Computed values

Task: estimate the rVV10 result for wurtzite boron nitride.
Answer: mean atomic volume 6.0 Å3/atom
Measurements on BN (F-43m) find a volume of 5.91 Å³/atom (diffraction).

Q: What does LDA give for orthorhombic Ni2CoSi6 [Immm, orthorhombic]?
A: The mean atomic volume is 12.4 Å3/atom.

Task: estimate the GGA-PBEsol result for orthorhombic TiWSi2 [Pmc21, orthorhombic] (under uniaxial strain of +2% in the [001] direction).
Answer: mean atomic volume 14.2 Å3/atom

Q: What does optB88-vdW give for monoclinic Pt2GeSi [P21/m, monoclinic]?
A: The electronic density of states near the Fermi level (within about 0.2 eV) is 0.266 states/eV per atom.

Task: estimate the GGA-PBE result for La5Co2Al2Sn [Cmcm].
Answer: length of lattice vector a 14.31 Å, lattice parameter b 6.807 Å and c-axis lattice parameter 10.81 Å

Q: What does GGA-PBE give for La2Fe3AlSi [P21/c]?
A: The enthalpy of formation is -0.21 eV/atom.

Task: estimate the GGA-PBE result for a two-dimensional structure of MoWO6 (both in-plane lattice constants changed by +1.5%).
Answer: strain energy E_s 6.695 meV/atom and mean in-plane 2D stress (positive = tensile) 4.199 N/m

Q: What does GGA-PBE give for ScPb2TaO6 [Imm2] (Pmm2 order with 100% unlike pairs) (remark: doubtful: it includes the strain energy of another functional's geometry)?
A: The enthalpy of formation is -2.37 eV/atom.

Task: estimate the PBE+U result for Dy2Gd2Ni13B4 [Cmmm].
Answer: mean atomic volume 13.5 Å3/atom

Q: What does GGA-PBEsol give for orthorhombic ZrGeSiN4 [I212121, orthorhombic]?
A: The enthalpy of formation is -0.94 eV/atom.

Task: estimate the GGA-PBEsol result for trigonal PtSi5C5Sn [P3m1, trigonal].
Answer: theoretical E_g 0.00 eV

Task: estimate the MACE-MPA-0 (machine-learned potential) result for tetragonal ZnCd4O5 [I4/m, tetragonal] (remark: without LO-TO splitting).
Answer: ω_max(Γ) 404 1/cm

Task: estimate the GGA-PBEsol result for monoclinic AlGa3N4 [Cm, monoclinic] (under uniaxial strain of +1.5% in the [001] direction).
Answer: CBM effective mass 0.20 m₀

Task: estimate the WC result for trigonal Cd2SSe [P3m1, trigonal] (remark: doubtful: it includes the strain energy of another functional's geometry).
Answer: relative energy vs. Cm ordering 1.609 meV/atom

Task: estimate the HSEsol result for SnTe [Fm-3m] (on the lattice of GeTe).
Answer: theoretical E_g 0.00 eV
As measured, unstrained SnTe (rock salt, Fm-3m) has a band gap of 0.18 eV.

Task: estimate the LDA result for trigonal In2PAs [P3m1, trigonal] (remark: doubtful: the gap is so narrow that the bands may be crossed or inverted).
Answer: theoretical smallest direct gap 0.132 eV

Task: estimate the GGA-PBEsol result for a two-dimensional structure of SnVSe4.
Answer: electronic density of states near the Fermi level (within about 0.2 eV) 0.451 states/eV per atom

Task: estimate the GGA-PBE result for orthorhombic Sn3Ge3Si4 [Imm2, orthorhombic] (ε_biax = -0.75% in the (001) plane).
Answer: mean atomic volume 25.5 Å3/atom

Q: What does LDA give for monoclinic Al2Ga2N3As [Pm, monoclinic] (remark: doubtful: it includes the strain energy of another functional's geometry)?
A: The enthalpy of formation is -0.88 eV/atom.

Q: What does GGA-PBE give for Sc2Pt3Si2 [Pbam] (+0.75% biaxial strain in the (010) plane)?
A: The first-shell Pt bond distance (max.) is 2.556 Å and the strain perpendicular to the (010) plane is -0.499 %.

Task: estimate the r²SCAN result for rock-salt zirconium mononitride (ε_biax = +3% in the (001) plane).
Answer: electronic density of states near the Fermi level (within about 0.2 eV) 0.339 states/eV per atom, Fermi-surface average of v_F 9.895 10⁵ m/s, strain energy E_s 37.73 meV/atom and ⟨σ_∥⟩ (tension positive) 15.40 GPa

Q: What does PBE+D3(BJ) give for rhombohedral TaS2 (tantalum(IV) sulfide) [R-3m, rhombohedral] (ε_biax = -0.5% in the (0001) plane)?
A: The mean atomic volume is 18.6 Å3/atom.
Experimentally, unstrained TaS2 (Fmm2) has a volume of 35.06 Å³/atom (diffraction).

Task: estimate the PBE0 result for KCdSb [P4/nmm] (+3% biaxial strain in the (001) plane).
Answer: theoretical E_g 0.00 eV

Task: estimate the SevenNet-0 (machine-learned potential) result for tetragonal PbLi2GeS4 [I-4, tetragonal] (ε_biax = -2% in the (001) plane).
Answer: strain energy E_s 1.768 meV/atom and ⟨σ_∥⟩ (tension positive) -0.547 GPa

Q: What does PET-OMat-S (machine-learned potential) give for trigonal ZnCdO2 [P3m1, trigonal] (ε_biax = -2% in the (0001) plane) (remark: without LO-TO splitting)?
A: The ω_max(Γ) is 527 1/cm.

Q: What does PET-OMat-S+D3(BJ) (machine-learned potential) give for monoclinic BiSbSeTe2 [Cm, monoclinic]?
A: The G_VRH is 19.64 GPa, the E_Hill is 50.01 GPa, the ν_H is 0.273, the polycrystalline longitudinal sound velocity is 2.976 km/s, the polycrystalline transverse sound velocity is 1.662 km/s and the elastic Debye temperature θ_D is 175.2 K.

Q: What does LDA give for a two-dimensional structure of ScTeCl (ΔL/L_0 = +3.6% along the in-plane direction orthogonal to a shortest lattice vector, other dimensions clamped) (remark: without LO-TO splitting)?
A: The ω_max(Γ) is 454 1/cm.

Task: estimate the GGA-PBEsol result for cubic BaTiO3 [Pm-3m] (+2% uniaxial strain along [111]).
Answer: mean atomic volume 12.7 Å3/atom
Measurements on unstrained BaTiO3 (Pm-3m) find a volume of 12.87 Å³/atom (diffraction).

Q: What does MACE-MPA-0 (machine-learned potential) give for orthorhombic Bi4Mn2CdCa [Pmm2, orthorhombic]?
A: The enthalpy of formation is -0.01 eV/atom.

Q: What does optB88-vdW give for orthorhombic CdMg2O3 [Immm, orthorhombic] (ε_biax = -3% in the (001) plane)?
A: The theoretical smallest direct gap is 2.451 eV.

Task: estimate the GGA-PBE result for SnSiO4 [Cc].
Answer: theoretical E_g 3.01 eV

Q: What does GGA-PBE give for VFeNiSi [I-4m2] (at 16 GPa)?
A: The mean atomic volume is 10.8 Å3/atom.